rhombohedral Bi1 Er1 O3 (R3c) was studied in r2SCANh (remark: 4f levels left out), where its theoretical band gap equals 4.29 eV.
rhombohedral Ca1 F6 Ni1 (R3̄) was studied in DFT (r2SCAN), where its density equals 3.46 g/cm³, its energy above competing phases equals -95 meV/atom and its cohesive energy equals 4.18 eV/atom.
Within r2SCAN+rVV10, zinc-blende mercuric telluride (100) is found to have a surface energy of 0.24 J/m².
Within hybrid DFT (HSE06), brizziite (sodium metaantimonate) (temperature: 300) is found to have a lattice thermal conductivity along c at 300 K by the Boltzmann equation in HSE06 of 3.14 W/(m K).
Within DFT (r2SCAN), cubic Ga1 Ru2 V1 (Fm3̄m) is found to have a shear modulus of 131 GPa and a Young's modulus of 337 GPa.
triclinic ordered Ga₁.₅Al₀.₅O₃ (P1̄) was studied in hybrid DFT (HSE06), where its formation energy equals -2.25 eV per atom.
Ca2Fe7O11 (C2/m) was studied in r2SCAN+U, where its density equals 5.03 g/cm³ and its energy above competing phases equals 13 meV/atom.
Within r2SCAN+rVV10, monoclinic As1 Se3 Te1 (P2₁/m) is found to have a volume of 25.9 Å³ per atom.
orthorhombic Hf1 N2 Ti2 (Immm) was studied in anisotropic Eliashberg theory in r2SCAN, where its superconducting temperature by anisotropic Eliashberg theory in r2SCAN equals 0.3 K.
orthorhombic As2 Pd4 Sr1 (010) (Cmmm) was studied in DFT (r2SCAN), where its work function equals 2.15 eV.
Within DFT (r2SCAN), orthorhombic Re1 Ti1 W1 (Cmcm) is found to have a net magnetic moment of 0.00 μB per atom.
rock-salt AgF (Fm-3m) (no spin) was studied in DFT (r2SCAN), where its volume equals 14.9 Å³ per atom. When AgF (Fm-3m) is measured, the volume is 14.89 Å³/atom (diffraction).
Within hybrid DFT (HSE06), trigonal Al2 B2 Na2 O7 (P3̄1c) is found to have a theoretical band gap of 6.07 eV.
Within DFT (r2SCAN), rhombohedral Co3 Cu1 Sc2 (0001) (R3̄m) is found to have a work function of 3.08 eV.
Within DFT (r2SCAN), trigonal Co1 F9 Pd2 (P321) is found to have a largest atomic moment of 2.86 μB, a magnetisation of 0.15 T, a size of the spin polarisation at Fermi level of 100 % and a lead of parallel spins over the best other order of 17 meV per magnetic atom.
Within DFT (r2SCAN), monoclinic Cs1 Cu3 Se4 Ti1 (P2) is found to have a formation energy of -0.89 eV per atom.
orthorhombic lithium dihydrogen phosphite (LiH₂PO₃) (Pna2₁) was studied in DFT (r2SCAN), where its formation energy equals -1.77 eV per atom.
Within DFT (r2SCAN), orthorhombic Sc2 Y1 Zn1 (Pnma) is found to have a density of 4.22 g/cm³, an energy above competing phases of 64 meV/atom, a cohesive energy of 3.57 eV/atom and a states at Fermi level of 0.74 per eV per atom.
monoclinic Hg1 In4 Se1 Te2 (P2/m) was studied in r2SCAN+rVV10, where its formation energy equals -0.34 eV per atom.
Within DFT (r2SCAN), trigonal magnesium fluorozirconate (MgZrF₆) (P312) is found to have a density of 2.94 g/cm³, an energy above competing phases of 142 meV/atom and a cohesive energy of 5.40 eV/atom.
Ca9Mg4Ni (P63/mmc) was studied in DFT (r2SCAN), where its bulk modulus equals 25 GPa.
Within hybrid DFT (HSE06), orthorhombic Mo1 O6 Rb1 Sb1 (Ima2) is found to have a lattice thermal conductivity along a at 300 K by the Boltzmann equation in HSE06 of 2.94 W/(m K), a lattice thermal conductivity along b at 300 K by the Boltzmann equation in HSE06 of 2.43 W/(m K), a lattice thermal conductivity along c at 300 K by the Boltzmann equation in HSE06 of 1.65 W/(m K), a free path beyond which half of the heat is carried at 300 K by the Boltzmann equation in HSE06 of 8.3 nm, a mean lattice thermal conductivity with one isotope of each element at 300 K by the Boltzmann equation in HSE06 of 2.35 W/(m K) and a share of the heat-carrying phonons' scattering that is by four-phonon collisions at 300 K by the Boltzmann equation in HSE06 of 9.5 %.
Within DFT (r2SCAN), tetragonal Ni7 Ti1 (P4/mmm) is found to have a largest atomic moment of 0.80 μB, a magnetisation of 0.37 T, a size of the spin polarisation at Fermi level of 72 % and a lead of parallel spins over the best other order of 20 meV per magnetic atom.
Within DFT (r2SCAN), orthorhombic C4 Nb1 Ti3 (Cmmm) is found to have a density of 5.66 g/cm³, an energy above competing phases of 1 meV/atom, a cohesive energy of 7.29 eV/atom and a states at Fermi level of 0.23 per eV per atom.
orthorhombic Fe11 O16 Ti1 (Pnnm) was studied in r2SCAN+U with independent particles and r2SCAN+U's gap, at long wavelengths, where its long-wave birefringence by independent particles equals 0.188 and its long-wave refractive index by independent particles equals 2.52.
Mn5PdS8 (F-43m) was studied in DFT (r2SCAN), where its bulk modulus equals 77 GPa.
Within r2SCAN+rVV10, La2Te5 (Cmcm) is found to have a volume of 32.2 Å³ per atom.
monoclinic Ag5 Mg2 (511̄) (C2/c) was studied in DFT (r2SCAN), where its surface energy equals 0.96 J/m².
Within DFT (r2SCAN), cubic Laves phase ScAl₂ is found to have a net magnetic moment of 0.00 μB per atom.
rhombohedral C1 N3 Ti4 (R3̄m) was studied in DFT (r2SCAN), where its density equals 5.29 g/cm³, its energy above competing phases equals 11 meV/atom, its cohesive energy equals 6.81 eV/atom and its states at Fermi level equals 0.35 per eV per atom.
Within r2SCAN+U, Fe2(SeO4)3 (P21/c) is found to have a formation energy of -1.02 eV per atom.
monoclinic In1 Sb3 Te6 (P2₁/m) was studied in r2SCAN+rVV10, where its volume equals 33.4 Å³ per atom.